| Formula | Symmetry | Functional | Result | measured |
|---|---|---|---|---|
| MoTa3N2 | P3m1 | optPBE-vdW | density of states within about 0.2 eV of the Fermi level 0.531 states/eV per atom | - |
| FeNi | C2/m | DFT-PBEsol | volume 11 Å³ per atom | FeNi (P4/mmm): volume = 11.49 Å³/atom (diffraction) |